{"formula": "cubic TiTaRu₂", "sg": "Fm3̄m, #225", "xc": "PET-OMat-S (machine-learned potential)", "cell volume per atom [Å3/atom]": 15}
{"formula": "hexagonal dipotassium disulfide (KS)", "sg": "P6̄2m, #189", "xc": "SevenNet-l3i5 (machine-learned potential)", "cell volume per atom [Å3/atom]": 32}
{"formula": "orthorhombic CrGaS₂Br₂", "sg": "Pmm2, #25", "xc": "rev-vdW-DF2", "cell volume per atom [Å3/atom]": 23}
{"formula": "monoclinic HZO (HfZrO₄)", "sg": "Pc, #7", "xc": "PBEsol", "cell volume per atom [Å3/atom]": 11}
{"formula": "ZrSi2GeO8", "sg": "P2/m", "xc": "PBEsol", "cell volume per atom [Å3/atom]": 9}
{"formula": "monoclinic AlIn₂BN₄", "sg": "Cm, #8", "xc": "PET-OMat-S (machine-learned potential)", "cell volume per atom [Å3/atom]": 12}
{"formula": "tetragonal SrCaTi₂O₆", "sg": "I4̄2m, #121", "xc": "PET-OMat-S (machine-learned potential)", "cell volume per atom [Å3/atom]": 12}
{"formula": "hexagonal cadmium selenide (CdSe)", "sg": "P6₃/mmc, #194", "experiment": "CdSe (P63mc): volume = 28.05 Å³/atom (diffraction)", "xc": "PBE", "cell volume per atom [Å3/atom]": 24}
{"formula": "TaNbRu2", "sg": "P4/mmm", "xc": "PET-OMat-S (machine-learned potential)", "cell volume per atom [Å3/atom]": 16}
{"formula": "pyrite-type palladium diselenide", "experiment": "PdSe2 (Pbca): volume = 21.20 Å³/atom (diffraction)", "xc": "PET-OMAD-S (machine-learned potential)", "cell volume per atom [Å3/atom]": 19}
{"formula": "scotlandite (lead sulfite)", "experiment": "volume = 14.77 Å³/atom (diffraction)", "xc": "MACE-MPA-0 (machine-learned potential)", "cell volume per atom [Å3/atom]": 16}
{"formula": "trigonal CdZnS₂", "sg": "P3m1, #156", "xc": "PET-OMAD-S (machine-learned potential)", "cell volume per atom [Å3/atom]": 22}
{"formula": "monoclinic SnGeSi₂O₈", "sg": "C2, #5", "xc": "MACE-MPA-0 (machine-learned potential)", "cell volume per atom [Å3/atom]": 17}
{"formula": "hexagonal ScCd₃", "sg": "P6₃/mmc, #194", "experiment": "volume = 21.05 Å³/atom (diffraction)", "xc": "SevenNet-l3i5 (machine-learned potential)", "cell volume per atom [Å3/atom]": 22}
{"formula": "CsBiF4", "sg": "R-3m", "xc": "PBEsol", "cell volume per atom [Å3/atom]": 20}
{"formula": "tetragonal Fe₃Co₂Al", "sg": "P4/mmm, #123", "xc": "PBEsol", "cell volume per atom [Å3/atom]": 11}
{"formula": "orthorhombic Pt₂GeSi", "sg": "Pmn2₁, #31", "xc": "PET-OMat-S (machine-learned potential)", "cell volume per atom [Å3/atom]": 16}
{"formula": "orthorhombic InGaPAs", "sg": "Pmc2₁, #26", "xc": "PBEsol", "cell volume per atom [Å3/atom]": 24}
{"formula": "monoclinic CsRbPbSnCl₆", "sg": "P2/m, #10", "xc": "PBEsol", "cell volume per atom [Å3/atom]": 33}
{"formula": "cubic Zn₄TeO₃", "sg": "P4̄3m, #215", "xc": "PBE", "cell volume per atom [Å3/atom]": 16}
{"formula": "monoclinic SnPt₃S₃Se₃Te₂", "sg": "Pm, #6", "xc": "MACE-MPA-0 (machine-learned potential)", "remark": "doubtful: it relaxed to a cell whose proportions differ from the given one's by over 8%", "cell volume per atom [Å3/atom]": 26}
{"formula": "MnP-type WP", "sg": "Pnma", "experiment": "volume = 14.39 Å³/atom (diffraction)", "xc": "PET-OMat-S (machine-learned potential)", "cell volume per atom [Å3/atom]": 15}
{"formula": "CsCl-type MgAu", "experiment": "volume = 17.31 Å³/atom (diffraction)", "xc": "LDA", "cell volume per atom [Å3/atom]": 17}
{"formula": "orthorhombic Cd₄Se₃Te", "sg": "Pmm2, #25", "xc": "Stillinger-Weber (force field)", "cell volume per atom [Å3/atom]": 29}